* KRbMgZn2Se4 (Cm): HSE06 calculated band gap 2.9 eV
* Ag3SnF7 (Cm), at p = 4 GPa: DD-PBE0 calculated band gap 3.9 eV
* CsPN2 (Fd-3m): WC calculated band gap 2.7 eV
* ordered YTe0.5Se0.5 (R3m), uniaxial strain ε = +0.75% along [11-20]: r2SCAN+SOC calculated band gap 0.0 eV
* L12 Pt3Ag (Pm-3m), +1% uniaxial strain along [110]: HSE06 calculated band gap 0.0 eV
* BaSrCl4 (P4/mmm), 1 + 1 superlattice: LDA+SOC calculated band gap 4.7 eV
* Heusler FeCo2Ga, uniaxial strain ε = -0.75% along [111]: HSE06 calculated band gap 0.0 eV; vs observed: unstrained FeCo2Ga (Fm-3m): band gap = 0 eV (metallic, no gap)
* SnSi3 (P-4m2): PBEsol+SOC calculated band gap 0.0 eV